First-principles data

| Compound | Space group | Case | Theory | Remark | Result | experimental value |
|---|---|---|---|---|---|---|
| Au3Ge | Pmmn | - | SCAN | doubtful: it includes the strain energy of another functional's geometry | heat of formation 0.08 eV per atom | - |
| HoFe₃Cu₂ | P6/mmm, #191 | - | PBEsol+U | - | calculated energy band gap 0.00 eV | - |
| W₂Ru₃Ni | Cm, #8 | under biaxial strain of +1.2% in the (100) plane | PET-MAD-S 1.6 (machine-learned potential) | - | energy difference ΔE with respect to the unstrained lattice 4.501 meV atom⁻¹; direction-averaged in-plane stress σip (positive for tension) 4.478 GPa | - |
| Ta₆W | C2/m, #12 | biaxially strained by +4.5% in the (010) plane, cell otherwise fixed | DFT-r2SCAN | - | mean nearest-neighbor separation 2.868 Å; shortest center-to-vertex distance in the W coordination polyhedron 2.839 Å; maximum first-shell bond length around tungsten 2.864 Å | - |
| Zr₂PdCu | P4/mmm, #123 | - | RPA@r²SCAN | - | heat of formation -0.37 eV per atom | - |
| LaZnGeI | R-3m | - | vdW-DF-C09 | - | calculated energy band gap 0.48 eV | - |
| CaIn₂Te₄ | I422, #97 | - | DFT-r2SCAN | - | heat of formation -0.80 eV per atom | - |
| Cd5ZnS4Te2 | P3m1 | - | GAM | without LO-TO splitting | highest optical phonon frequency at Γ 291 1/cm | - |
| Au₄AgAl | C2/m, #12 | - | DFT-r2SCAN | - | average distance from the Al site to its 12 nearest neighbors 2.881 Å | - |
| Sb₂S₇ | P1̄, #2 | - | DFT (LDA) | - | me* 0.76 m_0 | - |
| CaOF | C2/m, #12 | biaxially strained by +3.6% in the (001) plane, cell otherwise fixed | DFT-r2SCAN | - | calculated energy band gap 4.03 eV | - |
| Pt5Ni | P4/mmm | spins alternating (110) planes | DFT (LDA) | - | density of states within about 0.4 eV of the Fermi energy 1.566 states/eV per atom; largest local magnetic moment (spin contribution) 0.000 μ_B | - |
| VWS₃Se | P3m1, #156 | pressurized to 6 GPa | HSE06+D3(BJ) | - | density of states within about 0.4 eV of the Fermi energy 0.091 states/eV per atom; spin polarisation in the vicinity of the Fermi level -14.56 %; largest local magnetic moment (spin contribution) 1.073 μ_B | - |
| CsNaMnH₆ | F4̄3m, #216 | - | DFT-PBEsol | - | theoretical density 2.537 g/cc; mean nearest-neighbor separation 1.935 Å; a-axis length 8.280 Å; average distance from the Cs site to its 12 nearest neighbors 2.959 Å | - |
| CePt2Zn3 | P6/mmm | -2% biaxial strain in the (0001) plane | PBEsol+SOC | - | density of states within about 0.2 eV of the Fermi energy 1.291 states/eV per atom; largest local magnetic moment (spin contribution) 0.044 μ_B | - |
| Zn₂Sb₂O₇ | C2/m, #12 | - | AK13 | - | calculated energy band gap 2.69 eV | - |
| LuSiNO₂ | Imma, #74 | - | B1WC | - | calculated direct band gap 3.504 eV; median optical excitation energy 10.53 eV | - |
| V4Co | Fmmm | at 12 GPa | r²SCAN+rVV10 | - | density of states within about 0.2 eV of the Fermi energy 1.378 states/eV per atom | - |
| Ba₃ZrTi₂O₉ | Amm2, #38 | - | DFT-PBEsol | - | maximum first-shell bond length around titanium 2.032 Å | - |
| C₁₆H₂₄Cl₄CuN₂ | C2, #5 | - | DFT (LDA) | doubtful | directionally averaged hole effective mass (harmonic mean) 8.667 m_0 | - |
| ScGe₂SbTe₅ | P3m1, #156 | under biaxial strain of -1% in the (0001) plane | M11 | - | calculated direct band gap 3.801 eV | - |
| CGe₁₃Si₂ | P3m1, #156 | - | DFT-PBEsol | - | calculated energy band gap 0.00 eV | - |
| GdPtAl₄Ge₂ | R3̄m, #166 | - | SevenNet-l3i5 (machine-learned potential) | - | heat of formation -0.68 eV per atom | - |
| NiP | Cmcm | - | PBEsol+DMFT | - | largest screened d-shell local moment in the paramagnetic phase 0.031 μ_B; largest instantaneous d-shell moment m_inst 1.015 μ_B; quasiparticle mass enhancement 1.137 | - |
| C7H3AtN4 | P21 | at 1.5 GPa | rVV10 | - | directionally averaged hole effective mass (harmonic mean) 0.917 m_0 | - |
| Hf2CN4 | P-3m1 | - | HSE06+BSE | - | exciton binding energy (lowest direct state) 0.350 eV; refractive index n at 589 nm with electron-hole interaction 2.552 | - |
| Ti₆Tl₂O | Fm3̄m, #225 | - | PBEsol0 | doubtful | calculated direct band gap 1.090 eV | - |
| PtAu | R-3m | - | MACE-MPA-0 (machine-learned potential) | - | volume 16.7 A^3/atom | - |
| MgLaNi2Ga2 | P-3m1 | +0.8% biaxial strain in the (0001) plane | DFT-PBEsol | - | volume 17.7 A^3/atom | - |
| Mg₃Pb₃Se₅Te | P3m1, #156 | - | DFT-HSE06 | - | calculated energy band gap 1.39 eV | - |
| cubic BaSnO3 | Pm-3m | at 2 GPa | DFT-PBEsol | - | shear modulus (VRH average) 100.5 GPa; Young's modulus (Voigt–Reuss–Hill average) 249.2 GPa; elastic stiffness constant C11 301.7 GPa; elastic stiffness constant C12 88.98 GPa; elastic stiffness constant C44 96.71 GPa; Poisson's ratio (Voigt–Reuss–Hill average) 0.240 | BaSnO3 (Pm-3m) at ambient pressure: shear modulus 99.9 GPa (polycrystal, 95% dense, ultrasonic pulse-echo), Poisson's ratio 0.221 (polycrystal, 95% dense, ultrasonic pulse-echo); BaSnO3 (cubic, Pm-3m) at ambient pressure: Young's modulus 244 GPa (ceramic, 298 K, about 95% dense) |
| Sn₃Bi₂Se₃Te₃ | C2/m, #12 | under biaxial strain of +3% in the (010) plane | DFT-r2SCAN | - | volume 32.9 A^3/atom | - |